Calculated properties

DFT-LDA gives SnGe3 (P63mc) (+3% uniaxial strain along [0001]) a density of states within about 0.2 eV of the Fermi energy of 0.092 states/eV per atom, an energy difference ΔE with respect to the unstrained lattice of 8.244 meV per atom and a stress along the uniaxial loading direction (positive for tension) of 3.414 GPa.

GGA-PBEsol gives PdMnSbBi (P3m1, No. 156) (+1.5% (0001) biaxial strain) an atomic volume of 21.2 A^3/atom.

GGA-PBE predicts that MgZnSe2 (P-4m2) (+1% biaxial strain in the (100) plane) has a cell parameter along the c axis of 5.946 Å, a volumetric mass density of 4.024 g/cm³, an average nearest-neighbor distance of 2.529 Å, a distance from selenium to the closest atom in its first coordination shell of 2.505 Å, a longest Se–neighbour distance in the first coordination sphere of 2.596 Å and a strain perpendicular to the (100) plane of -0.754 %.

GGA-PBE gives Mg2HgSe3 (P-3m1, No. 164) (remark: without LO-TO splitting) a maximum zone-center phonon frequency (no LO-TO splitting) of 288 cm⁻¹.

GGA-PBE gives α-aluminium hydride (-1% uniaxial strain parallel to [0001]) an atomic volume of 8.5 A^3/atom. Experimentally, unstrained AlH3 (Pnnm) has a volume of 9.52 Å³/atom (293 K, diffraction).

PBE+U predicts that CuGaW2O8 (P2) has an atomic volume of 11.3 A^3/atom.

PBE+D3(BJ) predicts that SiSe2 (Ibam) (on the lattice of SiS2) has an average nearest-neighbor distance of 2.279 Å and an average distance from the Se site to its 2 nearest neighbors of 2.279 Å.

GGA-PBEsol predicts that SnMgAu2La2 (P3m1, No. 156) has a density of states within about 0.2 eV of the Fermi energy of 0.746 states/eV per atom.

GGA-PBE predicts that AlGa2InO6 (Cm, No. 8) (+1.5% biaxial (010) strain at constant perpendicular cell length) has a computed smallest direct gap of 1.837 eV.

GGA-PBEsol gives RhAl2 (Fm-3m) an atomic volume of 16.4 A^3/atom.

SevenNet-0 (machine-learned potential) gives GaGe (I-4m2, No. 119) an atomic volume of 19.1 A^3/atom.

r2SCAN meta-GGA predicts that Sn3Zr5 (P63/mcm, No. 193) has an atomic volume of 22.8 A^3/atom.

mBJ predicts that MgCaNH (I-4m2, No. 119) (lattice fixed to that of CaMgNF) has a directionally averaged hole effective mass (harmonic mean) of 1.103 m_e.

HSE06@PBE predicts that C2Si (P3m1, No. 156) has a computed band gap of 2.20 eV.

EAM (force field) predicts that bcc elemental iron (Im-3m, No. 229) has an atomic volume of 11.8 A^3/atom. Experimentally, it has a volume of 11.78 Å³/atom (298 K, diffraction).

PET-OMat-S (machine-learned potential) gives TiMo2N3 (P-3m1, No. 164) (at 1.5 GPa) an atomic volume of 9.9 A^3/atom.